| Compound | Symmetry | System | Method | Remark | Result | experimental value |
|---|---|---|---|---|---|---|
| YCuSi | P6_3/mmc, hexagonal | - | DFT-HSE06 | - | incompressibility 97 GPa | - |
| Sr2FeAsO6 | I4/m, tetragonal | spins alternating (101) planes | DFT-PBEsol | - | largest atomic spin magnetic moment 3.829 μB; median energy of optical excitations 3.615 eV; energy relative to the ferromagnetically initialized state -104.5 meV per Fe atom | - |
| Cs2LiFeCl6 | Fm-3m | - | DD-RSH-CAM | not the ground state | calculated E_gap 5.17 eV | - |
| Co5Cu | P2/m | -3% biaxial strain in the (010) plane | TPSS | - | magnetic moment 1.33 Bohr magnetons per atom | - |
| CuGa4MnSe8 | R3m, rhombohedral | - | r²SCAN+rVV10 | - | magnetic moment 0.28 Bohr magnetons per atom | - |
| PbSbAsO6 | P312, trigonal | - | DFT-PBEsol | - | lowest ω_opt(Γ) (< 0 if imaginary) 80.56 cm^-1; average ε_∞ 4.569; zero-frequency electronic refractive index (directional average) 2.137; signed birefringence (n_ε − n_ω) -0.031 | - |
| Ag2ZnSiSSe3 | P1, triclinic | - | DFT-PBEsol | - | V/N 22.4 A^3/atom | - |
| chalcopyrite copper gallium sulfide | - | - | DFT-HSE06 | - | V/N 18.9 A^3/atom | volume 18.72 Å³/atom (diffraction) |
| IrPt2Cu3 | Pmmm | - | DFT-HSE06 | - | Debye temperature (elastic) 304.2 K | - |
| Nb2C (diniobium carbide) | P-3m1, trigonal | +1.5% biaxial strain in the (10-10) plane | PBEsol+DMFT | - | calculated E_gap 0.00 eV | unstrained NbC0.5 (alloy, orthorhombic): band gap 0 eV (a metal, no gap) |
| Na4SrTe2F2 | P4/mmm, tetragonal | at 4 GPa | r²SCAN+D3(BJ) | - | length of lattice vector a 4.450 Å; lattice parameter c 10.72 Å; mass density 3.696 g/cm3; average nearest-neighbor distance ⟨d_NN⟩ 2.523 Å; minimum first-shell distance around Sr 3.147 Å; longest Sr–neighbour distance in the first coordination sphere 3.147 Å | - |
| Zr3Si5C8 | P3m1, trigonal | - | DFT-r2SCAN | doubtful: the gap is so narrow that the bands may be inverted | directionally averaged hole effective mass (harmonic mean) 0.194 m_e | - |